Computed values

| Formula | Symmetry | Case | Theory | Result | expt. |
|---|---|---|---|---|---|
| Pb2HfTiO6 | I4/m | -3% uniaxial strain along [100] | MACE-MPA-0 (machine-learned potential) | elastic strain energy 7.400 meV atom⁻¹; uniaxial stress (+ tensile, − compressive) -5.971 GPa | - |
| CaMg5SnGeO2 | Amm2 | - | PBEsol | crystal density 3.860 g cm⁻³; average distance from each atom to its closest neighbor 2.321 Å; unit-cell parameter a 4.297 Å; length of lattice vector b 8.841 Å; c 8.718 Å; ⟨dNN⟩ (Mg site, 2-fold coordination) 2.152 Å | - |
| wurtzite InN | No. 186 | - | revPBE+D3(BJ) | VRH shear modulus G 49.57 GPa; Young's modulus E in the Hill approximation 131.6 GPa; C11 199.3 GPa; C12 101.3 GPa; C13 82.48 GPa; C33 211.3 GPa | C12 = 104 GPa (298 K); InN (P63mc): C11 = 225 GPa (film, grazing-incidence inelastic x-ray scattering), C13 = 108 GPa (film, grazing-incidence inelastic x-ray scattering), C33 = 265 GPa (film, grazing-incidence inelastic x-ray scattering) |
| iron niobium sulfide FeNbS4 | No. 187 | +4.5% biaxial strain in the (0001) plane, other dimensions held | vdW-DF2 | calculated VBM–CBM gap 0.00 eV | - |
| Hf2GeSiO8 | No. 82 | -1.2% biaxial strain in the (110) plane | PBEsol | volume per atom 9.8 Å³ per atom | - |
| yttrium scandium nitride YSc2N3 | No. 71 | at 6 GPa | PET-OMAD-S (machine-learned potential) | lowest zone-center optical phonon frequency (negative if imaginary) 202.9 cm⁻¹ | - |
| GeSi2O6 | No. 21 | -0.8% biaxial strain in the (001) plane | PBEsol | calculated VBM–CBM gap 4.65 eV | - |
| lanthanum zirconium oxide La4Zr3O12 | No. 148 | - | PBE | heat of formation -3.48 eV per atom | - |